DFT results

According to rigid-ion Morse (force field), SnGeSi2O8 (Cmm2) (biaxially strained by -0.8% in the (100) plane) has a strain energy per atom of 2.183 meV per atom and a mean in-plane stress (negative in compression) of -4.592 GPa.

At the GGA-PBEsol level, CdSnGe2O7 (C2) (uniaxial [100] strain of -1%) shows a directionally averaged hole effective mass (harmonic mean) of 2.390 mₑ, a strain energy per atom of 0.558 meV per atom and a σ_uniaxial (tensile > 0) of -1.263 GPa.

At the MACE-MPA-0 (machine-learned potential) level, Al4P2AsSb (P-42m) (uniaxial [110] strain of -2.4%) (remark: without LO-TO splitting) shows a highest optical phonon frequency at Γ of 383 1/cm.

According to GGA-PBE, ZrTi3Si4 (Pm) (+2.4% biaxial strain in the (100) plane, other dimensions held) has a mean NN distance of 2.555 Å, a d_min(Si–first shell) of 2.455 Å and a distance from silicon to the furthest atom in its first coordination sphere of 2.909 Å.

According to r²SCAN, RuPt (P-6m2) has a density of electronic states g(E) within roughly 0.2 eV on either side of the Fermi level of 1.340 states/eV per atom and an average electron speed at the Fermi level of 3.650 10⁵ m/s.

At the GGA-PBE level, Ba2LaNbO6 (C2/m) (biaxially strained by -3% in the (001) plane) shows a strain energy per atom of 16.19 meV per atom and a mean in-plane stress (negative in compression) of -5.375 GPa.

At the r²SCAN level, In3Al5N8 (Pm) (with the lattice vectors of Ga3Al5N8) shows a static relative permittivity of 8.4.

According to GGA-PBEsol, Fe13Si3 (Pm-3m) has an atomic volume of 10.6 Å^3/atom.

At the PBEsol+D3(BJ) level, rock-salt GeC (Fm-3m) shows a ΔEf of 1.06 eV/atom.

At the vdW-DF-C09 level, Bi2RuVO6 (P4/mmm) (at p = 8 GPa) shows a density of electronic states g(E) within roughly 0.2 eV on either side of the Fermi level of 0.612 states/eV per atom, a degree of spin polarisation around EF of 48.24 % and a highest spin moment of any atom of 0.847 μ_B.

At the revPBE level, TaNbO4 (Cmmm) shows a computed band gap Eg of 0.00 eV.

According to rSCAN, TiTaSi2 (Pmm2) (remark: doubtful: it includes the strain energy of another functional's geometry) has a ΔEf of -0.38 eV/atom.

At the LDA level, InGaBi2 (P3m1) shows a density of electronic states g(E) within roughly 0.2 eV on either side of the Fermi level of 0.108 states/eV per atom.

According to LDA, La2RuTiO6 (Fm-3m) has a theoretical density of 7.439 g/cc, a mean NN distance of 2.079 Å, a lattice parameter along the a axis of 7.757 Å and an average distance from the Ti site to its 6 nearest neighbors of 1.905 Å.

At the revTPSS level, Cs2AgYCl6 (Fm-3m) shows an atomic volume of 31.1 Å^3/atom.

At the LDA level, layered hexagonal ScN shows an atomic volume of 12.8 Å^3/atom. In the lab, ScN (Fm-3m) shows a volume of 11.46 Å³/atom (diffraction).

At the GGA-PBEsol level, Pb2HfTiO6 (P4mm) (biaxially strained by -0.8% in the (110) plane) shows a lattice parameter along the a axis of 5.624 Å, a c of 4.154 Å, a theoretical density of 9.312 g/cc, a mean NN distance of 2.042 Å, a d_min(Pb–first shell) of 2.535 Å and a distance from lead to the furthest atom in its first coordination sphere of 2.850 Å.

At the WC level, an isolated sheet of TaAsCl (uniaxially strained by +0.8% along a shortest lattice vector) (remark: doubtful: the cells may differ in a second way, such as a distortion that only some of them made, so their differences needn't come from the stated change) shows a density of electronic states g(E) within roughly 0.2 eV on either side of the Fermi level of 0.446 states/eV per atom.

According to rev-vdW-DF2, SnTe (Pnma) has an atomic volume of 32.1 Å^3/atom. Measurements on SnTe (Fm-3m) find a volume of 31.55 Å³/atom (diffraction).

At the GGA-PBEsol level, Mn2Ni4ZnGe (C2/m) (uniaxial [001] strain of -1.2%) shows a density of electronic states g(E) within roughly 0.2 eV on either side of the Fermi level of 0.464 states/eV per atom, a degree of spin polarisation around EF of 4.77 %, a highest spin moment of any atom of 3.203 μ_B, a strain energy per atom of 0.572 meV per atom and a σ_uniaxial (tensile > 0) of -1.398 GPa.

According to GGA-PBE, hexagonal Mg2Ni has an atomic volume of 17.2 Å^3/atom. Measurements on it find a volume of 17.17 Å³/atom (diffraction).

According to GGA-PBE, BaPd2P2 (I4/mmm) (C2/m starting geometry) (remark: doubtful) has a density of electronic states g(E) within roughly 0.2 eV on either side of the Fermi level of 0.425 states/eV per atom.

At the LDA level, MgZnSSe (R3m) shows a Hill-averaged shear modulus GH of 48.16 GPa, a Young's modulus E in the Hill approximation of 121.5 GPa, an elastic constant C11 of 148.7 GPa, an elastic constant C12 of 57.22 GPa and an elastic constant C13 of 50.66 GPa.

At the LAK level, TaTi3Si4 (Pmmm) shows a density of electronic states g(E) within roughly 0.2 eV on either side of the Fermi level of 0.528 states/eV per atom.

According to MACE-MPA-0 (machine-learned potential), Ni2GeSi (Pmc21) (biaxially strained by -1.2% in the (001) plane) has an atomic volume of 12.7 Å^3/atom.

At the GGA-PBE level, AuInSi (I4mm) (remark: doubtful: it includes the strain energy of another functional's geometry) shows a ΔEf of 0.18 eV/atom.

At the PET-MAD-S 1.6 (machine-learned potential) level, LaNbSe4 (P-4m2) (at 4.5 GPa) shows an atomic volume of 24.5 Å^3/atom.

At the r²SCAN+rVV10 level, Se (P3121) (+3% biaxial strain in the (0001) plane) shows an atomic volume of 28.2 Å^3/atom. In the lab, unstrained Se (P3221) shows a volume of 27.10 Å³/atom (diffraction).

According to r²SCAN, half-Heusler LuNiBi (F-43m) has a lowest Γ-point phonon frequency excluding acoustic modes (imaginary reported as negative) of 131.0 1/cm.

According to r²SCAN, Ca2LaRuO6 (R-3) (with the lattice vectors of Ba2LaRuO6) has a magnetic moment per atom of 0.30 μB/atom.

At the r²SCAN level, wurtzite InAs (P63mc) shows an atomic volume of 28.5 Å^3/atom. As measured, InAs (F-43m) has a volume of 27.79 Å³/atom (diffraction).

At the SevenNet-l3i5 (machine-learned potential) level, Zn4SSe3 (P4/mmm) shows an atomic volume of 18.8 Å^3/atom.